formula, symmetry, experiment, theory, volume [Å³ per atom]
ordered Al0.25Ga0.75P, "P-43m, cubic", -, MS2, 20.7
MgIn2S4, Fd-3m, volume = 21.80 Å³/atom (diffraction), LDA, 22.0
PbSnTe2, "R-3m, rhombohedral", -, SevenNet-0 (machine-learned potential), 34.1
Sn3Se2S4, "P-1, triclinic", -, PBE+D3(BJ), 23.6
InGaAl2As2Sb2, "Fmm2, orthorhombic", -, PBE+D3(BJ), 27.3
CuAu-ordered GaAs0.5P0.5, -, -, LDA, 20.9
CdCuAl4O8, "F-43m, cubic", -, SevenNet-0 (machine-learned potential), 10.3
CsPbCl3, "Pnma, orthorhombic", CsPbCl3 (Pm-3m): volume = 35.22 Å³/atom (diffraction), PBEsol, 32.3